KBiZr2O6 in C2/m by r²SCAN+D3(BJ) -> hole mass (harmonic mean over directions) 0.726 m_e
SiGe2C in P3m1 by DFT (LDA) (remark: doubtful: it includes the strain energy of another functional's geometry) -> formation energy 0.6 eV per atom
A15 Mo3Ga by DFT-r2SCAN -> volume 15 Å³ per atom; vs experiment: volume 15.05 Å³/atom (35 K, diffraction)
elpasolite caesium lithium yttrium chloride in Fm-3m, under uniaxial strain of -1% in the [110] direction by optB88-vdW -> volume 28 Å³ per atom; vs experiment: unstrained Cs2LiYCl6 (Fm-3m): volume 28.82 Å³/atom (diffraction)
TiCuNi2 in R3m by PET-OMat-S (machine-learned potential) -> bulk modulus 150 GPa
TiSn3S8 in Cmmm, external pressure of 1.5 GPa by DFT-PBEsol -> density of states within about 0.4 eV of the Fermi level 0.378 states/eV per atom
TiHf2TaSi4 in Pmmm by DFT-PBE -> density of states within about 0.2 eV of the Fermi level 0.521 states/eV per atom
bismuth sulphide, freestanding sheet by DFT (LDA) (remark: doubtful) -> hole mass (harmonic mean over directions) 0.835 m_e
KBiO2 in R-3m by DFT (LDA) -> electron effective mass 0.34 electron masses
ordered GeS0.5Se0.5, freestanding sheet, ε_biax = +4.8% in plane by WC -> calculated smallest direct gap 1.599 eV
LaLuCO in R3m, under uniaxial strain of -1.5% in the [0001] direction by DFT-PBEsol -> volume 16 Å³ per atom
Ni2HgSi in P4/mmm, at 12 GPa by DFT-PBE -> lowest optical phonon at the zone centre (negative if imaginary) 84.35 cm⁻¹
ordered BaZr0.5Ti0.5O3 in P4/mmm by DFT-PBE -> shear modulus (Hill average) 98.75 GPa, Young's modulus (Hill average) 244.4 GPa, elastic constant C11 290.9 GPa, elastic constant C12 87.62 GPa, elastic constant C13 89.48 GPa
rocksalt cadmium monosulfide, starting from the halite prototype by DFT (LDA) -> volume 19 Å³ per atom; vs experiment: CdS (F-43m): volume 24.81 Å³/atom (diffraction)
Sn3SSeTe in P3m1 by LDA+SOC (remark: doubtful: it includes the strain energy of another functional's geometry) -> formation energy -0.4 eV per atom
PbSnO2 in P4mm, under uniaxial strain of +2% in the [001] direction by PBE+D3(BJ) (remark: without LO-TO splitting) -> highest zone-center phonon 430 cm⁻¹